Formula	Space group	Case	Theory	Remark	Result	expt.
Mg$_{2}$Pd$_{8}$Zn	P4/mmm, #123	Au on the Mg site (AuMg), x_Au = 12.5%	HSE06	-	electronic DOS in a window of about ±0.4 eV centered on the Fermi energy 0.539 states/eV per atom	-
LiNbO3-type zinc metastannate	-	Pd on the Zn site (PdZn), 1/8 substitution	PET-OMat-S (machine-learned potential)	-	substitutional energy 3.35 eV	-
(1 0 0) Zr$_{2}$AgAl surface	I4/mmm, #139	8.6 Å thick layer	r2SCAN	-	electronic DOS in a window of about ±0.2 eV centered on the Fermi energy 0.973 states/eV per atom	-
(11$\bar{2}$0) ordered YP$_{0.8}$Sb$_{0.2}$ surface	R$\bar{3}$m, #166	8.0 Å thick layer	rev-vdW-DF2	-	WF 3.94 eV	-
ScCo$_{4}$Sb$_{2}$	P4$_{2}$/mnm, #136	Nb on the Sc site (NbSc), 1/4 substitution	PBEsol	-	substitutional energy 1.83 eV	-
ordered Hf$_{0.5}$Zr$_{0.5}$Ge	R$\bar{3}$m, #166	neutral missing Hf atom (VHf), supercell size: 52 atoms	AM05	-	electronic DOS in a window of about ±0.4 eV centered on the Fermi energy 0.348 states/eV per atom	-
Rh$_{6}$In$_{3}$B$_{2}$Sn$_{2}$	P$\bar{6}$2m, #189	-	LDA	-	electronic DOS in a window of about ±0.4 eV centered on the Fermi energy 0.362 states/eV per atom	-
VIr$_{3}$In$_{2}$	P4/mmm, #123	-	SevenNet-0 (machine-learned potential)	-	G$_{H}$ 23.50 GPa; Young's modulus (Voigt–Reuss–Hill average) 67.64 GPa; C$_{11}$ 196.1 GPa; C$_{12}$ 179.8 GPa; C$_{13}$ 208.2 GPa; C$_{33}$ 246.5 GPa	-
BiMnSe$_{3}$	P2$_{1}$/m, #11	-	HSE06	-	electronic DOS in a window of about ±0.2 eV centered on the Fermi energy 0.264 states/eV per atom; spin polarisation of the electronic states near the Fermi level 53.74 %; maximum local spin moment 3.913 Bohr magnetons	-
CsRbH$_{2}$Br$_{3}$Cl	C2, #5	-	PET-OMat-S (machine-learned potential)	-	ΔH$_{f}$ -1.24 eV atom⁻¹	-
HgZn$_{2}$STe$_{2}$	P3m1, #156	neutral missing Hg atom (VHg), 24-atom simulation cell, with respect to the elemental phases	PBEsol	doubtful	defect formation energy 0.53 eV	-
breyite (calcium metasilicate)	P$\bar{1}$, #2	Sc on the Ca site (ScCa) (site 1 of 3), 1/6 substitution	r²SCAN+D3(BJ)-ATM	-	net spin magnetisation per cell 0.936 Bohr magnetons; maximum local spin moment 0.595 Bohr magnetons	-
AlB2-type HfB2	P6/mmm	-	r2SCAN	-	electronic DOS in a window of about ±0.4 eV centered on the Fermi energy 0.093 states/eV per atom	-
Zr$_{2}$TaS$_{6}$	-	neutral missing S atom (VS) (next to 2 Ta and 1 Zr) in a sheet, supercell size: 27 atoms	HSE06	-	WF 5.27 eV	-
(1 0 0) ordered Rb$_{0.5}$Li$_{0.5}$Cl surface	P4/nmm, #129	11.8 Å thick layer	PBEsol	-	calculated electronic band gap 4.97 eV	-
CaIr$_{2}$SiGe	P4/nmm, #129	-	MACE-MPA-0 (machine-learned potential)	-	G$_{H}$ 42.63 GPa; Young's modulus (Voigt–Reuss–Hill average) 116.3 GPa; C$_{11}$ 199.3 GPa; C$_{12}$ 95.28 GPa; C$_{13}$ 123.2 GPa; C$_{33}$ 202.3 GPa	-
Ru$_{4}$Pt$_{3}$	I4/mmm, #139	neutral Pt-on-Ru antisite defect (PtRu) (site 2 of 2), supercell size: 35 atoms	r2SCAN	-	electronic DOS in a window of about ±0.4 eV centered on the Fermi energy 0.878 states/eV per atom	-
MnCoPt$_{2}$Ni$_{2}$	P2/m, #10	-	LDA	-	electronic DOS in a window of about ±0.2 eV centered on the Fermi energy 1.412 states/eV per atom; spin polarisation of the electronic states near the Fermi level 1.95 %; maximum local spin moment 3.135 Bohr magnetons	-
(0 0 1) Pd$_{2}$Ag$_{5}$ surface	C2/c, #15	11.0 Å thick layer	EAM (force field)	-	surface energy per unit area 1.31 J m⁻²	-
Ba$_{6}$ZnHg$_{2}$In$_{3}$	Immm, #71	-	r2SCAN	-	ΔH$_{f}$ -0.49 eV atom⁻¹	-
TiNb2Ru3	P4/mmm	(110) surface, 6.4 Å film	r2SCAN	-	WF 4.50 eV	-
Yb$_{2}$Ni$_{4}$SnPb	P4/mmm, #123	-	AM05	doubtful: it includes the strain energy of another functional's geometry	ΔH$_{f}$ -0.15 eV atom⁻¹	-
Sc6Ge2PS3	P-1	Cl substituting for S (site 2 of 2), 1 in 9	PET-OMat-S (machine-learned potential)	-	substitutional energy 0.78 eV	-
wolframite-type scandium niobate	P2/c, #13	Si on the O site (SiO) (next to 2 Nb and 1 Sc), x_Si = 6.25%	HSE06	-	calculated largest eigenvalue gap in the neighborhood of the Fermi level 2.692 eV; calculated HOMO-LUMO energy gap ΔE$_{HL}$ 1.648 eV	undoped ScNbO4 (monoclinic wolframite-type, P2/c): band gap = 4.8 eV (powder, UV-vis diffuse reflectance)